DFT results

elementary step HCO* + * → CH* + O* on CoSi2(111) with Si termination by rev-vdW-DF2 -> transition-state C–O bond length for the bond being broken 1.96 Å, imaginary frequency of the transition state (magnitude, rigid slab) 328 cm⁻¹, q_ads(TS), net Bader charge -1.90 e, zero-point vibrational energy correction to the forward reaction barrier -0.06 eV
H-elimination step cyclo[CCCHCHCH]* → cyclo[CCCCHCH]* + H* on an IrAl(110) slab with Al/Ir termination by rev-vdW-DF2 (remark: not checked against measurements) -> reaction energy at infinite separation of the adsorbed species 1.17 eV
cubic Lu4PdGa12 in Im-3m, structure optimized with r2SCAN by DFT (r2SCAN) -> ρ₀λ product (constant mean free path approximation) 28.7 ×10⁻¹⁶ Ω m²
gas-phase reaction Si(nPr)(OMe)3 → SiH(OMe)3 + propene by transition-state theory on ωB97M(2)//PBE0-D3(BJ) (remark: not checked against measurements) -> log10[k∞(200 °C)/s⁻¹] -24.2, log10[k∞(300 °C)/s⁻¹] -17.7, log10[k∞(400 °C)/s⁻¹] -13.1
KTaO3 perovskite, (001) layer biaxially strained by -1%, P4mm space group by HSE06 on r²SCAN+rVV10 geometries (remark: not checked against measurements) -> theoretical band gap Eg 3.65 eV
a-Si3N4 with 4.3 NH2/nm² and 4.3 NH/nm², dichlorobis(cyclopentadienyl)hafnium adsorbed on a full inhibitor layer of acetic acid (bound by AcOH + NH2* → C2H3O2* + NH3; 4.3 per nm²), cell footprint 1.16 nm² by transition-state theory on ωB97M-V//r²SCAN+rVV10 (remark: not checked against measurements; one patch of a glass that a learned potential made; the slab has a lower form; with estimated vibrations) -> Arrhenius desorption activation energy of the intact molecule at 250 °C 0.97 eV, base-10 logarithm of the rate constant for desorption of the intact molecule in s⁻¹ at 150 °C 6.1, base-10 logarithm of the rate constant for desorption of the intact molecule in s⁻¹ at 250 °C 8.3, base-10 logarithm of the rate constant for desorption of the intact molecule in s⁻¹ at 350 °C 9.8
Li2CdPb in Fm-3m by RPBE -> a-axis length 6.981 Å [measured: a = 6.69 Å (diffraction)]
clean TiN(100), reaction Ru(dmbd)(CO)3 → Ru(CO)3* + dmbd* (Ru(dmbd)(CO)3 = tricarbonyl(2,3-dimethylbutadiene)ruthenium) at a full inhibitor layer of ethanol (bound by EtOH → C2H5O* + ½ H2; 6.7 per nm²), less one molecule per cell,, 1.78 nm² supercell, gas pressure 10 Pa by transition-state theory on r²SCAN+rVV10 (remark: not checked against measurements; a by-product's leaving isn't counted; a structure isn't fully relaxed; from a constrained structure, not a true saddle; its electronic state is in doubt; the product can fall back, so it assumes a further step that takes 1 s; with estimated vibrations) -> lg(r_net / s⁻¹) per site, competing pathways excluded, T = 150 °C -33.8, lg(r_net / s⁻¹) per site, competing pathways excluded, T = 250 °C -30.1, lg(r_net / s⁻¹) per site, competing pathways excluded, T = 350 °C -27.5
monoclinic Ga2O3 in C2/m, β-Ga₂O₃ prototype, setting b < c < a, β = 104°, tensile axis ∥ [001], other σij = 0 by DFT (r2SCAN) (remark: this method missed its lab check; the functionals may not fail in the same way) -> tensile σ_ideal (first true-stress peak) 15.0 GPa, ideal strength to Young's modulus ratio 0.060
gaseous Cu(acac)(py), acac: acetylacetonato, py: pyridine by PBE0-D3(BJ) -> dipole moment μ 4.92 D, E(HOMO) -5.00 eV, theoretical H-L gap 3.30 eV, zero-point correction 534.5 kJ mol⁻¹, standard molar entropy at 298 K 513 J/(mol K), strongest IR band position (harmonic) 1664 cm⁻¹
low-density a-InGaZnO4 model with ρ = 4.75 g·cm⁻³, In atom (bonded to 5 O; to 6 O without the defect; 2.45 Å from the defect) at an O vacancy (charge 0; the missing O was bonded to 2 In and 1 Zn; nearest metals Zn at 1.6 Å, In at 1.9 Å, In at 2.5 Å, Ga at 3.0 Å and Ga at 3.5 Å) by HSE06 on r²SCAN geometries (remark: such values missed their lab check, which had only other elements; a learned potential made the glass) -> ¹¹⁵In NMR quadrupolar coupling parameter C_Q 122 MHz
SiF4 on Mo(110) by r²SCAN+rVV10//rev-vdW-DF2 (remark: the same calculation in rev-vdW-DF2 missed its lab check on binding energies) -> harmonic Gibbs free energy of adsorption at 10 Pa and 200 °C 0.75 eV, harmonic Gibbs free energy of adsorption at 10 Pa and 300 °C 0.95 eV, harmonic Gibbs free energy of adsorption at 10 Pa and 400 °C 1.16 eV